Computed values

ordered Si₁.₅Ge₀.₅C [C2], (100)-oriented surface, 10.2 Å thick film
functional: GGA-PBE
ionization energy: 4.81 eV

Sb₂OTe₂ [C2/m], sheet, layer number N = 1
functional: PBEsol+D3(BJ)
ionization energy: 4.47 eV

merenskyite (PdTe₂)
functional: GGA-PBE
density of states within about 0.2 eV of the Fermi level: 0.494 states/eV per atom
mean Fermi velocity: 6.361 10⁵ m/s

BiSbTe₃ [R-3m], sheet, 2 monolayers
functional: PBE+D3(BJ)
mean electron effective mass: 0.09 m_e

VWCN [R3m], (11-20)-oriented surface, 4.5 Å thick film
functional: GGA-PBE
work function: 4.58 eV

Pt3S2Se4 [C2/m], P substituting for S, 1 in 6
functional: PBE+D3(BJ)
lattice constant a: 11.46 Å
lattice constant b: 3.709 Å
lattice constant c: 7.999 Å
mean distance from the doped site to its 3 nearest neighbours: 2.403 Å
change in volume per atom: -0.822 %

zinc-blende BP [F-43m], (110) surface, 6.4 Å film
functional: r2SCAN+D3(BJ)
remark: doubtful: it includes the strain energy of another functional's geometry
surface energy: 2.32 J/m2

ordered Ge₀.₅SiSn₀.₅C [Cm], (010)-oriented surface, 3.4 Å thick film
functional: GGA-PBEsol
ionization energy: 5.05 eV

ZnCd2Hg3S3Te3 [Cm], (010) surface, 13.0 Å film
functional: r²SCAN
surface energy: 0.20 J/m2

Zn₃SO₂ [Cmc2₁], (110)-oriented surface, 15.5 Å thick film
functional: GGA-PBE
theoretical smallest direct gap: 1.550 eV

Ga3AlAs4 [Cm], (010) surface, 9.9 Å film
functional: PBEsol+D3(BJ)
electron affinity: 3.95 eV

Mo [Im-3m]
functional: BLYP
volume: 16.5 Å³/atom
experiment: volume 15.59 Å³/atom (diffraction)

ZnSiN₂ [R3m]
functional: GGA-PBE
elastic constant C13: 80.66 GPa
elastic constant C33: 340.5 GPa
elastic constant C44: 75.72 GPa

L10 NiFe [P4/mmm], (110) surface, 3.5 Å film
functional: GGA-PBEsol
mean distance to the nearest neighbour: 2.392 Å
distance between the film's outermost nuclei: 1.688 Å
shortest distance between two atoms: 2.369 Å

Zr₂VWS₈, sheet
functional: GGA-PBEsol
remark: not the ground state
mean distance to the nearest neighbour: 2.421 Å
height between the outermost atoms: 3.060 Å
lattice constant a: 6.796 Å
lattice constant b: 11.81 Å
mean distance from V to its 6 nearest neighbours: 2.395 Å
mean distance from W to its 6 nearest neighbours: 2.419 Å

ordered SnS₀.₅Se₀.₅ [Amm2], sheet, 3 monolayers
functional: r2SCAN+rVV10
cleavage energy: 0.52 J/m2

GaAlO₃ [P1], neutral Ga vacancy (V_Ga) (4-fold site), 30-atom host supercell
functional: GGA-PBEsol
net spin moment of the cell: 3 μB
largest spin moment on one atom: 0.608 μB

AuZn [P6₃/mmc], (10-10)-oriented surface, 10.5 Å thick film
functional: SevenNet-l3i5 (machine-learned potential)
surface energy: 0.50 J/m2

TaAs [I4₁md], (110)-oriented surface, 3.6 Å thick film
functional: r²SCAN
work function: 4.34 eV

Fe₂CoNi [P4/mmm], (110)-oriented surface, 4.1 Å thick film
functional: GGA-PBE
work function: 4.75 eV

Hf4CN [Cmmm]
functional: LDA
volume: 15.1 Å³/atom

chalcopyrite CuBSe₂
functional: MS2
theoretical band gap: 1.63 eV

AgSbTeSe [I-4m2]
functional: LAK
density of states within about 0.4 eV of the Fermi level: 0.364 states/eV per atom

LaFeSi [P4/nmm]
functional: RPBE
density of states within about 0.4 eV of the Fermi level: 0.827 states/eV per atom

SrZnPF, (100) film, about 8 Å thick, with cadmium in place of the outermost zinc
functional: GGA-PBE
theoretical smallest direct gap: 0.469 eV

MgV₂O₆ [C2/m], (010)-oriented surface, 6.9 Å thick film
functional: HSEsol
electron affinity: 4.52 eV

GaAl3In2N6 [P3m1], Cd substituting for Ga, 1 in 4
functional: PBEsol+D3(BJ)
remark: doubtful: it includes the strain energy of another functional's geometry
substitution energy: 3.47 eV

TiSi [Cmmm], (010)-oriented surface, 10.3 Å thick film
functional: revPBE
theoretical band gap: 0.00 eV
experiment: bulk TiSi (Pnma): band gap 0 eV (metallic, no gap)

GdTh2Fe9 [R3m]
functional: GGA-PBEsol
volume: 14.8 Å³/atom

D022 NbAl₃ [I4/mmm], substitutional Zr impurity at the Nb site (Zr_Nb), substituted fraction x = 1/9
functional: LDA
substitution energy: -0.07 eV

AlInGa2O6 [Cm]
functional: GGA-PBEsol
formation energy: -2.08 eV/atom

InSb₃Se₃Te₃ [Cm], sheet, layer number N = 1
functional: r2SCAN+D4
theoretical smallest direct gap: 0.960 eV